Calculated properties

| crystal | symmetry | system | theory | result | experiment |
|---|---|---|---|---|---|
| Na2YSbTe4 | P2/m, No. 10 | - | PET-OMat-S (machine-learned potential) | G_H 16.05 GPa; modulus of elasticity (Hill average) 40.41 GPa; ν_H 0.259; isotropic aggregate V_P 3.165 km/s; v_t (polycrystal) 1.806 km/s; Debye characteristic temperature from elastic data 187.5 K | - |
| Li-Nb-Ir-Ga compound LiNbIrGa | F-43m, No. 216 | - | DFT (PBEsol) | cell volume per atom 14.1 Å3/atom | - |
| RbAlPH | P63mc, No. 186 | - | PET-OMAD-S (machine-learned potential) | bulk modulus K 39 GPa | - |
| Ba3Lu4O9 | R3 | -0.75% uniaxial strain along [1-100] | r2SCAN meta-GGA | min. optical phonon freq. at Γ (imag. as negative) 32.92 cm-1; average high-frequency dielectric constant 4.014; long-wavelength index of refraction (isotropic average) 2.004 | - |
| cadmium lead arsenide (CdPbAs2) | P-4m2, No. 115 | - | DFT (PBEsol) | Debye characteristic temperature from elastic data 176.6 K | - |
| ordered Sn0.5Ge0.5O2 | I-4m2, No. 119 | (001)-plane biaxial strain: -1.6% | HSE06 hybrid DFT | theoretical smallest valence-to-conduction band gap at the same k-point 3.844 eV | - |
| Ba2O8I3Br | C2, No. 5 | - | SevenNet-l3i5 (machine-learned potential) | cell volume per atom 23.3 Å3/atom | - |
| LiNbO3-type ZnGeO3 | - | - | rigid-ion Morse (force field) | highest Γ-point phonon frequency of the simulation cell 891.3 cm-1 | - |
| BaSr2H3O3Br3 | R3, No. 146 | - | r2SCAN meta-GGA | cell volume per atom 20.5 Å3/atom | - |
| strontium nickel tin germanide (SrNiSn2Ge) | I4mm, No. 107 | - | WC | D(E) averaged from about 0.2 eV below to about 0.2 eV above E_F 0.302 states/eV per atom | - |
| cobalt germanide (Co3Ge) | Pm-3m, No. 221 | - | DFT (PBEsol) | min. optical phonon freq. at Γ (imag. as negative) 164.5 cm-1 | - |
| aluminum nitride (AlN) | R3m, No. 160 | +1.6% axial strain in the [0001] direction | PBEsol+D3(BJ) | cell volume per atom 10.5 Å3/atom | unstrained AlN (P63mc): volume 10.43 Å³/atom (diffraction) |